DFT results

| Compound | Space group | Theory | Result | experiment |
|---|---|---|---|---|
| P1 Sb1 Sc2 | P4/mmm, tetragonal | DFT-PBEsol | N(E) within ~0.4 eV of E<sub>F</sub> 0.159 states/eV per atom; isotropic shear modulus μ (Hill approximation) 48.10 GPa; aggregate Young's modulus Y (VRH) 121.3 GPa; highest zone-center phonon frequency of the computed cell 295.5 cm⁻¹; ScSb–ScP mixing energy (Fm-3m endmembers as reference) 131.0 meV atom⁻¹; polycrystalline Poisson's ratio ν (Hill average) 0.261 | - |
| B2 YIr | - | DFT-PBEsol | N(E) within ~0.4 eV of E<sub>F</sub> 0.404 states/eV per atom; elastic stiffness c11 140.5 GPa; elastic stiffness c12 146.9 GPa; elastic stiffness c44 60.69 GPa | - |
| Zr<sub>3</sub>Al intermetallic | Pm-3m, cubic | LAK | N(E) within ~0.4 eV of E<sub>F</sub> 0.760 states/eV per atom | - |
| rock-salt tantalum(IV) carbide | Fm-3m, cubic | DFT (LDA) | N(E) within ~0.4 eV of E<sub>F</sub> 0.313 states/eV per atom; Drude ħω_p (rms average over x, y and z) 8.234 eV; orientation-averaged ρλ product 6.968 10⁻¹⁶ Ω m² | plasma energy = 7.9 eV (fit to optical phase data) |